Calculated properties

formula & theory & mean atomic volume [Å^3/atom] & experiment \\
\hline
wurtzite lithium iodide & DFT-r2SCAN & 33.0 & LiI (Fm-3m): volume 27.00 Å³/atom (diffraction) \\